Experimentally, Ta2O5 (Pmmm) has a volume of 12.73 Å³/atom (diffraction). Ta2O5 (ditantalum pentoxide) in Cmmm, orthorhombic (initial structure: P2/m) was studied in GGA-PBEsol, where its average volume per atom equals 13.8 Å³/atom. Within EAM (force field), TiCoCu2 in P4mm (at 6 GPa) (remark: doubtful: it relaxed to a cell whose proportions differ from the given one's by over 8%) is found to have an average volume per atom of 12.6 Å³/atom.